We ran rSCAN on YSc2AlN4 (Cmmm) (+3.6% biaxial strain in the (010) plane) and found that its cell volume per atom is 11.9 Å3/atom.
Measurements on MoIr (Pmma) find a volume of 14.64 Å³/atom (diffraction). When MoIr (P4/mmm) is calculated with HISS, the cell volume per atom is 14.4 Å3/atom.
We ran DFT-LDA on monoclinic Al₃Se₂S₂ (C2/m) and found that its cell volume per atom is 18.3 Å3/atom.
We ran SevenNet-0 (machine-learned potential) on monoclinic NbWGe₂Si₂ (Cm) and found that its cell volume per atom is 15.2 Å3/atom.
When MnSi (P213) is measured, the volume is 11.82 Å³/atom (diffraction). When B20 manganese monosilicide is calculated with r2SCAN meta-GGA, the cell volume per atom is 11.8 Å3/atom.
We ran rev-vdW-DF2 on tetragonal HfPdIn₂ intermetallic (P4/mmm) and found that its cell volume per atom is 19.7 Å3/atom.
We ran AM05 on rhombohedral sodium lithium bismuth iodide (NaLi₂BiI₆) (R3) (biaxial ε_∥ = +1.5%, (0001) plane) and found that its cell volume per atom is 36.6 Å3/atom.
We ran MACE-MPA-0 (machine-learned potential) on tetragonal tantalum tungsten vanadium germanide (TaW₃V₄Ge₄) (I4mm) and found that its cell volume per atom is 14.5 Å3/atom.
We ran DFT (PBEsol) on tetragonal Ti₃CN₂ (I4/mmm) and found that its cell volume per atom is 9.5 Å3/atom.
We ran Hartree-Fock on trigonal lutetium indium gallium nitride (Lu₂In₃Ga₃N₈) (P3m1) and found that its cell volume per atom is 14.5 Å3/atom.
When orthorhombic potassium magnesium tin phosphide (K₂Mg₃SnP₄) (C222) is calculated with DFT (PBEsol), the cell volume per atom is 25.2 Å3/atom.
We ran MACE-MPA-0 (machine-learned potential) on hexagonal InV₄SiC₂ (P-6m2) and found that its cell volume per atom is 12.4 Å3/atom.
We ran r2SCAN meta-GGA on trigonal HgCd₃Se₂Te₂ (P3m1) and found that its cell volume per atom is 32.1 Å3/atom.
When tetragonal K₄OBrI (I4mm) is calculated with HSE06 hybrid DFT, the cell volume per atom is 33.7 Å3/atom.
We ran r2SCAN meta-GGA on hexagonal strontium nickelate (P6₃mc) and found that its cell volume per atom is 12.0 Å3/atom.
When monoclinic Ag₅Sn intermetallic (P2/m) is calculated with DFT (PBEsol), the cell volume per atom is 17.6 Å3/atom.
We ran r2SCAN meta-GGA on orthorhombic gallium aluminum nitride (GaAl₃N₄) (Pmn2₁) and found that its cell volume per atom is 10.6 Å3/atom.
We ran HSE06 hybrid DFT on tetragonal WPtNi intermetallic (P4/nmm) and found that its cell volume per atom is 14.2 Å3/atom.
When tetragonal K₂TeBr₄I₂ (I4/mmm) is calculated with HSE06 hybrid DFT, the cell volume per atom is 38.8 Å3/atom.
When unstrained Pd3Ti (Pm-3m) is measured, the volume is 13.94 Å³/atom (diffraction). When L12 Pd₃Ti (biaxial ε_∥ = +2%, (001) plane) is calculated with WC, the cell volume per atom is 14.7 Å3/atom.
When rhombohedral aluminum rhodium fluoride (AlRhF₆) (R-3) is calculated with PET-MAD-S 1.6+D3(BJ) (machine-learned potential), the cell volume per atom is 10.9 Å3/atom.
When orthorhombic AlBN₂ (Pmc2₁) is calculated with r2SCAN meta-GGA, the cell volume per atom is 8.0 Å3/atom.
When trigonal SnPb₂S₂Te (P-3m1) (P = 2 GPa) is calculated with DFT-LDA, the cell volume per atom is 25.6 Å3/atom.
We ran PET-OMAD-S (machine-learned potential) on MgCdZnSe3 (Cm) and found that its cell volume per atom is 25.5 Å3/atom.
We ran B3LYP+SOC on rhombohedral sodium barium tin chloride (Na₂BaSnCl₆) (R3) and found that its cell volume per atom is 31.2 Å3/atom.
We ran HSE06 hybrid DFT on orthorhombic Mg₄STe₃ (Pmn2₁) and found that its cell volume per atom is 30.6 Å3/atom.
When Nb5Hf (C2/m) is calculated with HSE06 hybrid DFT, the cell volume per atom is 18.6 Å3/atom.
We ran r2SCAN meta-GGA on rhombohedral Al₄CdAs₄Te (R3m) and found that its cell volume per atom is 24.9 Å3/atom.
When rhombohedral scandium gallium aluminum nitride (Sc₃GaAlN₅) (R3m) (-3% uniaxial deformation along [0001]) is calculated with r2SCAN meta-GGA, the cell volume per atom is 12.8 Å3/atom.
In the lab, unstrained CdSe (P63mc) shows a volume of 28.05 Å³/atom (diffraction). We ran bond-order (force field) on cadmoselite (cadmium selenide) (biaxial ε_∥ = -0.5%, (10-10) plane) and found that its cell volume per atom is 27.5 Å3/atom.
We ran DFT (PBEsol) on tetragonal hafnium aluminum carbide (HfAlC₂) (P4/mmm) and found that its cell volume per atom is 11.2 Å3/atom.
Measurements on unstrained Cu2O (Pn-3m) find a volume of 12.96 Å³/atom (diffraction). We ran N12 on Cu2O (Pn-3m) (+0.75% uniaxial strain along [111]) and found that its cell volume per atom is 12.8 Å3/atom.